HfZr2CN2 [I4mm], (110) surface, 6.9 Å film; PBE; average distance from each atom to its closest neighbor 2.233 Å; film thickness measured between the outermost atomic centers 4.801 Å; shortest interatomic contact 2.153 Å
TiO2-II, (001) face, 12.2 Å thin film; HSE06; computed electronic band gap 3.9 eV; vs observed: TiO2 (Pbcn): band gap = 3.18 eV (powder, nanostructure, valence-loss EELS and UV-VIS diffuse reflectance)
InGaAlSb3 [P3m1], (11-20) surface, 8.9 Å film; PBE; electron affinity 3.9 eV
hexagonal CdTe, (11-20) face, 7.0 Å thin film; HSE06@PBE; computed E_g (direct) 2.407 eV; vs observed: CdTe (P63mc): band gap = 1.47 eV (film, UV-Vis absorption)
theta-Al2O3; HSE06@PBE; computed electronic band gap 6.4 eV; vs observed: band gap = 7.4 eV (θ)
PtCuAl4 intermetallic [I422, tetragonal], (100) face, 9.2 Å thin film; MS2 (remark: doubtful: it includes the strain energy of another functional's geometry); E_surf 1.6 J/m2
cadmium manganese sulfide (CdMn2S4) [Fd-3m, cubic]; PBE (remark: not the ground state); total magnetic moment per atom 1.1 μB/atom
Ga2AlAs2Sb [Pmn21], (100) surface, 4.1 Å film; PBEsol; IP 5.2 eV
Ge4Si [C2/m, monoclinic], (100) face, H-terminated 5.7 Å slab; LDA (remark: doubtful: the cell's symmetry or starting geometry may have kept it from a lower structure); surface energy referenced to the bulk and molecular H2 0.323 J/m2
Zr3HfSi4Se4 [I4mm, tetragonal]; PBEsol; volume per atom 18 Å³/atom
L12 Pd3La [Pm-3m, cubic]; PBEsol; lattice constant a 4.155 Å; volumetric mass density 10.60 g/cm³; average distance from each atom to its closest neighbor 2.938 Å; shortest interatomic contact 2.938 Å; vs observed: a = 4.234 Å (diffraction)
o-SiP; r²SCAN+D3(BJ); ΔE_f -0.2 eV/atom; vs observed: formation enthalpy = -15 kcal/mol